Simulation summary

[HSE06+D3] monoclinic I4LiY (P2/m): mean spacing of neighbouring layers = 7.158 angstrom
[HSE06] ScInTe3 (Cmc21): computed Eg (direct) = 1.264 eV, harmonic average of the effective mass of holes over crystal directions = 0.380 mₑ
[PBEsol] Mo2Pd3, (001)-oriented film, ≈10-Å-thick layer, film plane {100} in the underlying cubic frame, outermost Pd exchanged for Ni: DOS within ~0.2 eV of EF = 1.112 states/eV per atom
[PBEsol] Pt3Al (P4/mbm): formation energy = -0.72 eV/atom [experiment: formation enthalpy -280 kJ/mol (quoted from the de Boer 1988 and Pretorius 1991 compilations)]
[r²SCAN+SOC] Y3PtGa3 (P-1), Ge substituting for Ga (next to 1 Ga and 3 Pt), 1 in 12: DOS within ~0.4 eV of EF = 0.542 states/eV per atom
[HSE06] SrCaIn2Al2TeSe7 (P1): mean interatomic distance between selenium and its 2 nearest neighbouring atoms = 2.507 angstrom
[r2SCAN] tetragonal Ir9Ta2Zr (P4/mmm), neutral Ir vacancy defect (VIr) (site 2 of 4), pure-element reservoirs, 24-atom supercell: ΔEf = 3.40 eV
[r2SCAN] orthorhombic Cd2CuGaSe4 (Fmm2): a-axis length = 8.261 angstrom, length of lattice vector b = 8.265 angstrom, lattice parameter c = 11.83 angstrom, crystallographic density Dx = 5.543 g/cm^3, mean nearest-neighbour distance = 2.492 angstrom, mean interatomic distance between cadmium and its 4 nearest neighbouring atoms = 2.645 angstrom
[r2SCAN] tetragonal Ag8Sb (I4/mmm), (100) facet, d_slab = 4.3 Å: surface formation energy = 1.00 J/m²
[HSE06] Bi3AsSe2 (C2/c), (010) surface, 6.9 Å film: vacuum work function = 4.22 eV
[HSE06] tetragonal AgHg2InS4 (I-42m): computed widest gap in the density of states around EF = 0.893 eV, computed gap between the highest occupied and lowest unoccupied levels = 0.893 eV
[HSE06] CaYPTe (R3m): polycrystalline shear modulus in the Voigt-Reuss-Hill approximation = 40.26 GPa, Young's modulus (Voigt–Reuss–Hill average) = 98.31 GPa, elastic stiffness coefficient c11 = 113.6 GPa, elastic stiffness coefficient c12 = 29.62 GPa, elastic stiffness coefficient c13 = 35.15 GPa, elastic stiffness coefficient c33 = 101.7 GPa
[v2-sregTM] tetragonal AlCuZn2 (I4/mmm): DOS within ~0.4 eV of EF = 0.330 states/eV per atom
[r²SCAN+rVV10] rhombohedral AsInTeZn (R3m), (11-20) facet, d_slab = 8.6 Å: conduction band minimum below the vacuum level = 3.88 eV
[HSE06] trigonal GaInTe (P3m1), (11-20) facet, d_slab = 6.2 Å: DOS within ~0.2 eV of EF = 0.129 states/eV per atom
[PET-OMat-S (machine-learned potential)] monoclinic CoGeSc2Si (C2/m): K0 = 113 GPa
[vdW-DF-C09] tetragonal Ag2Li2S4Ti (I-42m), vanadium substituting for Ti, on 1 of 4 sublattice sites (remark: doubtful: it includes the strain energy of another functional's geometry): substitutional energy = 2.05 eV
[PBEsol+SOC] trigonal BaMnP2Se8 (P-3), (10-10) facet, d_slab = 5.3 Å: vacuum work function = 5.25 eV
[HSE12s] monoclinic Al4S4SeTe (Cm) (remark: doubtful: it includes the strain energy of another functional's geometry): alloy formation enthalpy from the C2/m parent compounds Al2S2Se and Al2S2Te = 4.645 meV atom⁻¹
[PET-MAD-S 1.6 (machine-learned potential)] tetragonal Ru5V4Zr (P4/mmm), neutral Zr on the Ru site (Zr_Ru) (14-fold site), pure-element reservoirs, 40-atom supercell: ΔEf = 0.83 eV
[SevenNet-0 (machine-learned potential)] IrCu2O5 (C2/c), Se substituting for O (2-fold site), 1 in 30: substitutional energy = 2.44 eV
[HSE06] tetragonal NTa (I4_1md): computed Eg (direct) = 1.432 eV
[DD-r²SCANH] tetragonal AgLaOSe (P4/nmm): computed widest gap in the density of states around EF = 2.561 eV, computed gap between the highest occupied and lowest unoccupied levels = 2.561 eV
[r²SCAN-L] Sr2MgAu3Ga4 (P-4m2), neutral Au vacancy (5-fold site), 30-atom cell, from the pure elements (remark: doubtful: it includes the strain energy of another functional's geometry): ΔEf = 1.15 eV
[mBEEF] TaRu5Al4 (P-1): DOS within ~0.4 eV of EF = 0.564 states/eV per atom
[r2SCAN] orthorhombic Hg2MgTe5Zn2 (Imm2), (100) facet, d_slab = 4.4 Å: conduction band minimum below the vacuum level = 3.45 eV
[PBEsol] cubic AuSb (Fm-3m), neutral Sb vacancy defect (VSb), Sb-rich environment, 32 atoms per supercell: ΔEf = 1.43 eV
[SevenNet-l3i5 (machine-learned potential)] tetragonal CrPt3Si4Y2 (P-4m2), neutral Y on the Pt site (YPt) (4-fold site), pure-element reservoirs, 30-atom supercell: ΔEf = 3.16 eV
[PBEsol] LaAuS2 (Pc), Se substituting for S (next to 2 Au), 1 in 16: substitutional energy = 0.38 eV
[r2SCAN] tetragonal Ni4P2Zr (P4_2/mnm): formation energy = -0.85 eV/atom
[r2SCAN] hexagonal Pb3SeZr5 (P6_3/mcm), S substituting for Se (SSe), on 1 of 4 sublattice sites: DOS within ~0.4 eV of EF = 0.482 states/eV per atom
[r²SCAN+rVV10] Na2ScSbTe4 (P2/m), Ti substituting for Sb, 1 in 4: substitutional energy = -1.70 eV